Computed values

W₃Se₃S₂Te (space group Cm) was studied in r2SCANh, where its theoretical E_g^dir equals 1.856 eV and its median photon energy hν for optical transitions equals 4.996 eV. Within DFT (PBEsol), RhMn3Ag2 (space group Amm2) (remark: not the ground state) is found to have a density of states within about 0.2 eV of the Fermi energy of 0.748 states/eV per atom, a DOS spin polarization near E_F of -42.14 % and a highest spin magnetic moment among all atomic sites of 3.776 μ_B. MoAl₂ (space group P6₄22) was studied in mBEEF, where its density of states within about 0.2 eV of the Fermi energy equals 0.725 states/eV per atom. Within Stillinger-Weber (force field), ordered Cd₀.₅Hg₀.₅Se (space group R3m) is found to have an arithmetic mean of the Voigt and Reuss shear moduli of 24.40 GPa, a Hill Young's modulus E_H of 63.40 GPa, a single-crystal elastic constant C11 of 88.17 GPa, a single-crystal elastic constant C12 of 36.12 GPa, a single-crystal elastic constant C13 of 33.42 GPa and a single-crystal elastic constant C33 of 90.95 GPa. Within SevenNet-l3i5 (machine-learned potential), Zn₆Se₄TeS (space group C222) is found to have a heat of formation of -0.68 eV/atom. Within SG4, Ca₂ZnSb₂ (space group C2/m) is found to have a density of states within about 0.2 eV of the Fermi energy of 0.199 states/eV per atom. Within r2SCAN meta-GGA, Ba₂MgRhO₆ (space group Fm3̄m) (remark: not the ground state) is found to have a density of states within about 0.2 eV of the Fermi energy of 0.153 states/eV per atom, a DOS spin polarization near E_F of -74.99 % and a highest spin magnetic moment among all atomic sites of 1.402 μ_B. Within r2SCAN meta-GGA, Ga3Al2P4Sb (space group R3m) is found to have a cell volume per atom of 21.9 Å³ per atom. Within PET-MAD-S 1.6 (machine-learned potential), In₄Hf₂WO₁₂ (space group P1) is found to have a cell volume per atom of 12.0 Å³ per atom. Within DFT (PBEsol), LaMnSi₂ (space group Cmcm) is found to have a D_calc of 5.781 g cm⁻³, an average nearest-neighbour interatomic distance of 2.538 Å, a cell length a of 4.108 Å, a b-axis length of 17.52 Å, a lattice constant c of 3.991 Å and a mean distance d_avg of the 4 nearest atoms from the Mn site of 2.362 Å. In the lab, LaMnSi2 (Cmcm) shows a = 4.191, b = 17.68, c = 4.073 Å (powder X-ray diffraction, on the paper's own axes). C₅H₅NS₃ (space group P1̄) was studied in HSE06+D3(BJ), where its theoretical E_gap equals 2.12 eV. Sc₂CoAlGe (space group C2/m) was studied in PBEsol+DMFT, where its largest local d moment surviving at long times in the paramagnet equals 0.098 μ_B, its maximum instantaneous local moment of a d shell equals 1.392 μ_B and its quasiparticle mass renormalisation equals 1.116. Cd₂Pb₄Se₃S₃ (space group P1) was studied in HSE06 hybrid DFT, where its theoretical E_gap equals 1.53 eV. Within HISS+SOC, CaPd₄O₈ (space group R3̄m) (constrained to the BaPd₄O₈ lattice) (remark: doubtful) is found to have a theoretical E_g^dir of 1.634 eV. Within DFT (PBEsol), TiNb₃Co₇Cu (space group R3m) (ε = -4.5% along [112̄0], all other strain components zero) is found to have a density of states within about 0.4 eV of the Fermi energy of 1.384 states/eV per atom, an E_strained − E_unstrained of 37.67 meV atom⁻¹ and an applied uniaxial stress (σ > 0 for tension) of -22.43 GPa. Ba₂AuCuAs₂ (space group P6̄m2) (8 GPa) was studied in r2SCAN meta-GGA, where its cell length a equals 4.352 Å, its lattice constant c equals 8.657 Å, its D_calc equals 8.010 g cm⁻³, its average nearest-neighbour interatomic distance equals 2.773 Å, its shortest center-to-vertex distance in the Ba coordination polyhedron equals 3.295 Å and its longest Ba–X distance (X = first-shell neighbor) equals 3.338 Å.